Calculations on a SnCdAsP(013) slab in I2$_1$2$_1$2$_1$, orthorhombic with r2SCAN yield a γ$_{surf}$ of 0.6 J m⁻². With the Boltzmann equation for a metal (on r2SCAN's electron-phonon coupling, with PBEsol's spin-orbit correction), we obtain for Lu2NS in P63/mmc an electron mean free path at 300 K of 5.3 nm, a resistivity due to electron-phonon scattering at 300 K of 33.12 uOhm cm, a 300 K resistivity of 8-nm-wide square nanowires from r2SCAN, corrected for spin-orbit interaction where applicable of 34.2 uOhm cm, a Drude relaxation time at 300 K (r2SCAN, with any spin-orbit correction) of 8.5 fs, a resistivity anisotropy ρ$_{max}$/ρ$_{min}$ (r2SCAN, with any spin-orbit correction) of 5.54 and a minimum over directions of the phonon-limited resistivity ρ at 300 K (r2SCAN, with SOC correction if any) of 24.07 uOhm cm. Calculations on the yttrium titanium oxide Y$_4$Ti$_3$O$_{12}$ in P$\bar{1}$, triclinic with r2SCAN yield a formation energy of -3.6 eV per atom. With an optimally tuned hybrid (PBE-based), we obtain for Mg2GaSbO6 in R3 a tuned percentage of short-range HF exchange of 28.1 % and a quadratic spread of the Wannier function used to tune the functional of 0.89 Å². Calculations on Na3HfNbSi3O12 in Cc with r2SCAN yield a formation energy of -2.9 eV per atom. With HSE06, we obtain for the lithium mercury bromide LiHgBr$_3$ in Pnma, orthorhombic a calculated energy band gap of 3.1 eV. With r2SCAN, we obtain for ScZrPt6 in P63/mmc a net spin moment of 0.0 μ_B/atom. Calculations on monoclinic AlGaO$_3$ in C2/m, monoclinic with r2SCANh yield a calculated E$_g$ (direct) of 5.08 eV, a calculated E$_g$ (with SOC) of 5.01 eV, a mass density of 4.93 g/cm^3 and an energy relative to the most stable decomposition products of 3 meV/atom. As measured, AlGaO3 (alloy, R-3c) has a band gap of 6.45 eV (film, XPS energy-loss onset).